GGA-PBE run on η2-CuAl, (100) surface, t_film = 10.9 Å finished: workfunction = 4.07 eV
r²SCAN run on sudburyite (PdSb), Sb_Pd^{0} center, 32 atoms per supercell finished: density of electronic states g(E) within roughly 0.4 eV on either side of the Fermi level = 0.418 states/eV per atom
GGA-PBE run on Al2Ru (I4/mmm, #139), (100) surface, t_film = 9.4 Å (remark: doubtful: it includes the strain energy of another functional's geometry) finished: surface formation energy = 2.48 J/m^2
GGA-PBE run on HfO2 (P42/nmc), (100) surface, 5.4 Å film finished: surface formation energy = 1.70 J/m^2
r²SCAN run on ZnCuO2 (P3m1, #156), N_O center (site 2 of 6), substituted fraction x = 1/18 finished: density of electronic states g(E) within roughly 0.4 eV on either side of the Fermi level = 0.746 states/eV per atom
MACE-MPA-0 (machine-learned potential) run on SnMg2GeO6 (R3, #146) finished: volume = 10.7 Å³ per atom
r²SCAN run on ordered Sc0.5Al0.5N (P3m1, #156), S_N center (next to 3 Al and 1 Sc), substituted fraction x = 1/18 (remark: doubtful) finished: total spin moment m_s of the cell = 0.000 Bohr magnetons, maximum local spin moment = 0.000 Bohr magnetons
r²SCAN run on ordered Sc0.75Al0.25N (R-3m, #166) finished: volume = 10.7 Å³ per atom
GGA-PBEsol run on Li2PdO2 (Immm) finished: formation energy per atom = -1.43 eV/atom
optB88-vdW run on rutile IrO2 finished: volume = 10.9 Å³ per atom; vs observed: volume 10.68 Å³/atom (diffraction)
GGA-PBEsol run on Cd4SSe2Te (P3m1) finished: lattice parameter a = 4.332 Å, lattice parameter c = 14.16 Å
PBE0@PBE run on Al3GaAs3Sb (Cm, #8), (010) surface, t_film = 4.1 Å finished: computed band gap = 2.99 eV